DFT results

tetragonal ordered Hf0.2Zr0.8O2 (space group I4/m), biaxial ε∥ = +0.75%, (001) plane
functional: HSE06@PBE
computed lowest direct bandgap: 5.549 eV

trigonal YInN2 (space group P3m1)
functional: PBE
incompressibility: 110 GPa

gray As (space group R-3m)
functional: PET-OMat-S (machine-learned potential)
G_VRH: 30.16 GPa
VRH Young's modulus: 74.57 GPa
second-order elastic constant C11: 107.1 GPa
second-order elastic constant C12: 37.14 GPa
second-order elastic constant C13: 30.85 GPa
second-order elastic constant C33: 48.28 GPa
lab value: Young's modulus 75.8 GPa, C11 123.6 GPa (α-As), C12 30.3 GPa (trigonal, single crystal, 298 K), C13 62.3 GPa (295 K, quoted from Pace et al.), C33 58.7 GPa (single crystal, ultrasonic pulse echo)

trigonal Sn4Si4C5Ge3 (space group P3m1)
functional: rev-vdW-DF2
ΔEf: 0.48 eV per atom

stannite Cu2MnSnS4 (space group I-42m), biaxial ε∥ = +1%, (110) plane
functional: PBEsol
electronic density of states near the Fermi level (within about 0.2 eV): 0.146 states/eV per atom
spin polarisation in the vicinity of the Fermi level: 20.57 %
largest local magnetic moment (spin contribution): 4.011 μB
elastic strain energy: 1.335 meV per atom
avg. in-plane stress (+ = tension): 1.197 GPa
lab value: unstrained Cu2MnSnS4 (I-42m): ordered moment 4.28 μB (single crystal, for Mn, 2 K, single-crystal neutron diffraction)

Sc2FeRh5B2 (space group P4/mbm)
functional: PBE
largest local magnetic moment (spin contribution): 3.180 μB

trigonal Ga3P2As (space group P-3m1), using the In3P2As cell parameters
functional: r²SCAN
mean distance to the closest neighbouring atom: 2.695 Å
average of the 6 shortest interatomic distances from the Ga site: 2.788 Å

tetragonal CuIn2PS2 (space group I-4m2), pressure: 6 GPa
functional: HSE06
computed E_gap: 1.24 eV

trigonal WTaSe2Te2 (space group P3m1)
functional: optB88-vdW
computed E_gap: 0.00 eV

monoclinic ordered MoS0.75Te1.25 (space group Cm)
functional: r2SCAN+rVV10
unit-cell edge length a: 28.25 Å
b lattice parameter: 3.397 Å
length of lattice vector c: 5.870 Å
density: 6.702 g/cc
mean distance to the closest neighbouring atom: 2.533 Å
conventional unit-cell parameter β: 100.4 degrees

wurtzite MgO, -0.8% axial strain in the [11-20] direction
functional: PBEsol
softest optical mode frequency at q = 0 (negative if unstable): 187.2 1/cm
average ε∞: 3.008
lab value: unstrained MgO (Fm-3m): electronic permittivity 2.95 (table mostly at 300 K)

zinc blende TaN
functional: PW91
mean atomic volume: 13.5 Å3/atom
lab value: TaN (P6/mmm): volume 11.28 Å³/atom (diffraction)

Ag2PbGeS4 (space group C2/m)
functional: PBEsol
electronic density of states near the Fermi level (within about 0.2 eV): 0.319 states/eV per atom

rhombohedral Hf3Zr3AlSn (space group R-3)
functional: LDA
electronic density of states near the Fermi level (within about 0.4 eV): 1.171 states/eV per atom

trigonal ordered AlTe0.25Se0.5S0.25 (space group P3m1)
functional: PBE0
computed E_gap: 2.02 eV

FeSi-type RuSi (space group P2_13), pressure: 3 GPa
functional: GW (G₀W₀@PBE)
remark: doubtful: the step to a band edge, which was taken from another method's bands, may not hold here
computed lowest direct bandgap: 0.465 eV
lab value: RuSi (P213) at ambient pressure: band gap 0.31 eV (activated resistivity)